DFT results

We ran CHGNet 0.3.0 (machine-learned potential) on GeSi2 [P3m1] (on the lattice of SnSi2) and found that its C44 is 13.70 GPa, its Poisson's ratio (Hill) is 0.375, its vL (polycrystal) is 5.582 km s⁻¹, its transverse elastic wave velocity in the polycrystal is 2.500 km s⁻¹ and its ΘD (elastic) is 286.3 K.
When CuRuTi2 [P4mm] is calculated with PET-OMat-S (machine-learned potential), the C44 is 78.75 GPa, the Poisson's ratio (Hill) is 0.323, the vL (polycrystal) is 5.611 km s⁻¹, the transverse elastic wave velocity in the polycrystal is 2.869 km s⁻¹ and the ΘD (elastic) is 391.4 K.
We ran SevenNet-l3i5 (machine-learned potential) on LaGe2TaO8 [I-4m2] and found that its C44 is 47.63 GPa, its Poisson's ratio (Hill) is 0.339, its vL (polycrystal) is 6.158 km s⁻¹, its transverse elastic wave velocity in the polycrystal is 3.038 km s⁻¹ and its ΘD (elastic) is 432.1 K.
When AlGa3In2Sb6 [P3m1] is calculated with PET-OMAD-S+D3(BJ) (machine-learned potential), the C44 is 20.36 GPa, the Poisson's ratio (Hill) is 0.301, the empirical Vickers hardness estimate is 3.513 GPa, the vL (polycrystal) is 3.816 km s⁻¹, the transverse elastic wave velocity in the polycrystal is 2.037 km s⁻¹ and the ΘD (elastic) is 219.2 K.
When niobium(III) nitride (NbN) [Fm-3m] (on the lattice of HfN) is calculated with DFT-PBE, the C44 is 66.81 GPa, the Poisson's ratio (Hill) is 0.306, the vL (polycrystal) is 6.717 km s⁻¹, the transverse elastic wave velocity in the polycrystal is 3.549 km s⁻¹ and the ΘD (elastic) is 521.0 K. Experiment gives unstrained NbN (Fm-3m) a C44 of 117 GPa (295 K, neutron scattering), a Poisson's ratio of 0.26 (sound velocity) and a Debye temperature of 363 K (calorimetric, heat capacity). Experiment gives unstrained NbN (hexagonal epsilon-NbN, P63/mmc) a longitudinal speed of sound of 8.77 km/s (ceramic, 300 K, ultrasonic interferometry) and a transverse speed of sound of 4.91 km/s (ceramic, 300 K, ultrasonic interferometry).
When Nb2KRbO6 [P4/mmm] is calculated with SevenNet-l3i5 (machine-learned potential), the C44 is 82.70 GPa, the Poisson's ratio (Hill) is 0.247, the vL (polycrystal) is 7.921 km s⁻¹, the transverse elastic wave velocity in the polycrystal is 4.590 km s⁻¹ and the ΘD (elastic) is 636.2 K.
When InLiF2 [P4/mmm] is calculated with SevenNet-0 (machine-learned potential), the C44 is 2.09 GPa and the Poisson's ratio (Hill) is 0.443.
When NbVLi2O6 [R-3] is calculated with PET-OMAD-S (machine-learned potential), the C44 is 102.6 GPa, the Poisson's ratio (Hill) is 0.225, the vL (polycrystal) is 7.979 km s⁻¹, the transverse elastic wave velocity in the polycrystal is 4.755 km s⁻¹ and the ΘD (elastic) is 732.2 K.